DFT results

Compound	Space group	System	Functional	Calculated energy gap [eV]	expt.
Zr2TiZn3	P4/mmm	(101) surface, 6.1 Å film	DFT-PBEsol	0.0	-
Ag₂SiS₃	Cmc2₁, #36	-	evGW0@r2SCAN	2.6	-
RhV₄	C2/m, #12	(001) face, thickness t = 13.1 Å	DFT-HSE06	0.0	-
AgBC₄N₄ (silver tetracyanoborate)	P4̄3m, #215	-	DFT-HSE06	6.1	-
Mn3CuFe6Al6	C2	-	PBEsol+DMFT	0.0	-
rock-salt scandium monosulphide	-	-	r2SCAN+SOC	0.0	band gap 0 eV (metallic, no gap)
GaHg₂CuTeS₃	Cm, #8	-	DFT-PBEsol	0.0	-
Mo₈Ti	C2/m, #12	(100) face, thickness t = 18.0 Å	DFT-PBEsol	0.0	-
Ti2WAl	P4/mmm	-	DFT-HSE06	0.0	-
MnRh₂Se₆	P1̄, #2	-	DFT-PBEsol	0.0	-
Zn₄Cd₂S₂Te₃Se	C2, #5	-	DFT-HSE06	0.6	-
KMgAsO4	C2	-	DD-RSH-CAM	9.0	-
MgLaNi2Ga2	P-3m1	-	HSE12s	0.0	-
Ir₃V₂Mg	P4/mmm, #123	(101) face, thickness t = 8.2 Å	DFT-HSE06	0.0	-
Rb2OsO4	I-42m	(101) surface, 15.2 Å film	DFT-HSE06	2.4	-
CsGeSb	Cmc2₁, #36	-	revTPSS	0.3	-
ordered CaIrGa₀.₅Al₀.₅	C2/c, #15	(001) face, thickness t = 6.2 Å	DFT-HSE06	0.0	-
Sr₂BaTe₂S	C2/c, #15	-	GAM	1.9	-
monoclinic europous iodide	-	(010) face, thickness t = 8.1 Å	HISS	3.6	-
laurionite-type HPbOI	-	(010) face, thickness t = 6.3 Å	DFT-HSE06	3.8	-
Cr₃C₂ (trichromium dicarbide)	R3̄c, #167	(0001) face, thickness t = 6.8 Å	DFT-HSE06	0.5	bulk Cr3C2 (Pnma): band gap 0 eV (metallic, no gap)
Ba2MgAu	-	(110) film, about 8 Å thick (on the ordered crystal's own axes), with Cu for the outermost Au	HSE03	0.0	-
Cu₂Pd₃V	-	(101)-oriented film, ~13 Å thick ({301} of the parent tetragonal lattice)	HISS	0.0	-
Zn₂RhTa	Cmm2, #35	-	HSE12	0.0	-